{"compound": "HfSn2SiO8", "space_group": "Pmmm", "system": "-2% (001) biaxial strain", "method": "DFT-r2SCAN", "unit cell dimension a [Å]": 3.023, "b-axis length [Å]": 6.433, "cell length c [Å]": 6.689, "ρ [g/cm3]": 7.303, "average distance from each atom to its closest neighbor [Å]": 1.927, "shortest Hf–X distance (X in the first shell) [Å]": 1.963}
{"compound": "MgZn3SnO6", "space_group": "R3m", "system": "-1% uniaxial strain along [1-100]", "method": "DFT-PBE", "unit cell dimension a [Å]": 3.362, "cell length c [Å]": 41.12, "ρ [g/cm3]": 5.346, "average distance from each atom to its closest neighbor [Å]": 2.018, "shortest Zn–X distance (X in the first shell) [Å]": 2.006, "longest Zn–X distance (X = first-shell neighbor) [Å]": 2.301}
{"compound": "CuMn2BiSe4", "space_group": "Cm", "system": "+1% axial strain in the [010] direction", "method": "DFT-PBEsol", "unit cell dimension a [Å]": 13.95, "b-axis length [Å]": 4.161, "cell length c [Å]": 6.629, "ρ [g/cm3]": 6.043, "average distance from each atom to its closest neighbor [Å]": 2.460, "shortest Cu–X distance (X in the first shell) [Å]": 2.396}
{"compound": "WMo", "space_group": "Cmme", "system": "+3% biaxial strain in the (100) plane", "method": "DFT-r2SCAN", "unit cell dimension a [Å]": 3.098, "b-axis length [Å]": 4.614, "cell length c [Å]": 9.217, "ρ [g/cm3]": 14.10, "average distance from each atom to its closest neighbor [Å]": 2.776, "shortest Mo–X distance (X in the first shell) [Å]": 2.776}
{"compound": "CdTiNSb", "space_group": "P3m1", "method": "DFT-PBE", "unit cell dimension a [Å]": 4.126, "cell length c [Å]": 6.343, "ρ [g/cm3]": 5.257, "average distance from each atom to its closest neighbor [Å]": 2.166}
{"compound": "LaSbTe", "space_group": "P4/nmm", "system": "-0.8% biaxial strain in the (110) plane", "method": "DFT-PBE", "unit cell dimension a [Å]": 4.413, "cell length c [Å]": 9.565, "ρ [g/cm3]": 6.924, "average distance from each atom to its closest neighbor [Å]": 3.188, "shortest Te–X distance (X in the first shell) [Å]": 3.230, "longest Te–X distance (X = first-shell neighbor) [Å]": 3.363, "lab value": "unstrained LaSbTe (P4/nmm): a = 4.44 Å"}
{"compound": "In2Cu3Sn2", "space_group": "C2/m", "method": "DFT-PBE", "unit cell dimension a [Å]": 5.679, "b-axis length [Å]": 3.427, "cell length c [Å]": 14.64, "ρ [g/cm3]": 7.729, "average distance from each atom to its closest neighbor [Å]": 2.747, "lattice angle β of the conventional cell [°]": 97.24}
{"compound": "FeSe", "space_group": "Fm-3m", "system": "pressure: 3 GPa", "method": "DFT-PBEsol", "unit cell dimension a [Å]": 4.970, "ρ [g/cm3]": 7.295, "average distance from each atom to its closest neighbor [Å]": 2.485, "⟨dNN⟩ (Fe site, 6-fold coordination) [Å]": 2.485, "lab value": "FeSe (P4/nmm) at ambient pressure: density = 6.7 g/cm³ (300 K)"}
{"compound": "Ga6P3As2Sb", "space_group": "Cm", "system": "+1% (010) biaxial strain", "method": "DFT-PBEsol", "unit cell dimension a [Å]": 13.33, "b-axis length [Å]": 3.956, "cell length c [Å]": 11.36, "ρ [g/cm3]": 4.801, "average distance from each atom to its closest neighbor [Å]": 2.407, "shortest P–X distance (X in the first shell) [Å]": 2.357}
{"compound": "KNiGaF6", "space_group": "Imma", "method": "PBE+U", "unit cell dimension a [Å]": 7.189, "b-axis length [Å]": 7.374, "cell length c [Å]": 10.30}
{"compound": "AgCuAl", "space_group": "P3m1", "method": "DFT-PBEsol", "unit cell dimension a [Å]": 2.810, "cell length c [Å]": 6.408, "ρ [g/cm3]": 7.518, "average distance from each atom to its closest neighbor [Å]": 2.604, "shortest Al–X distance (X in the first shell) [Å]": 2.544, "longest Al–X distance (X = first-shell neighbor) [Å]": 2.810}
{"compound": "LiCo2BiO4", "space_group": "P4/nmm", "method": "PBE+U", "unit cell dimension a [Å]": 6.965, "cell length c [Å]": 4.436}